{"formula": "hafnium silicon telluride", "sg": "No. 129", "xc": "PBE+D3(BJ)", "lattice parameter along the a axis [Å]": 3.640, "unit-cell parameter c [Å]": 9.464, "D_calc [g/cc]": 8.852, "average nearest-neighbor distance [Å]": 2.745, "min. Te–1NN distance [Å]": 2.894, "first-shell Te bond distance (max.) [Å]": 2.894, "expt.": "a = 3.67, c = 9.73 Å (diffraction), density 8.47 g/cm³ (calculated from lattice parameters)"}
{"formula": "PtS2", "case": "sheet, +4% biaxial strain in its plane", "xc": "GFN1-xTB (tight binding)", "computed band gap [eV]": 1.2}
{"formula": "cubic perovskite cesium lead trifluoride", "case": "biaxially strained by +2% in the (001) plane, cell otherwise fixed", "xc": "PBE", "total energy per atom referenced to zero strain [meV atom⁻¹]": 4.550, "average in-plane normal stress (+ tensile, − compressive) [GPa]": 1.738}
{"formula": "KBiGe₂O₆", "sg": "No. 121", "xc": "MACE-MPA-0 (machine-learned potential)", "frequency of the lowest Γ-point optical mode (negative values denote imaginary frequencies) [cm⁻¹]": -155.1}